Simulation summary

compound  space group  system  observed  method  result
hexagonal barium silicide (BaSi2)  P6/mmm  at a pressure of 1 GPa  BaSi2 (P6/mmm) at ambient pressure: volume = 26.87 Å³/atom (diffraction)  DFT-PBEsol  atomic volume 23.7 Å³ per atom
YLuO3  P3m1  -  -  DFT-PBE  atomic volume 13.4 Å³ per atom
trigonal WMoS3Se  P3m1  under uniaxial strain of -3% in the [1-100] direction  -  PBE+D3(BJ)  unit-cell edge length a 3.116 Å; unit-cell parameter c 24.64 Å; mass per unit volume 7.159 g/cm³; mean NN distance 2.403 Å; minimum first-shell coordination distance d_min of W 2.384 Å; distance from tungsten to the furthest atom in its first coordination sphere 2.528 Å
Ba2Hf2As3Br3  P-6m2  -  -  DFT-PBE  ΔEf -1.25 eV per atom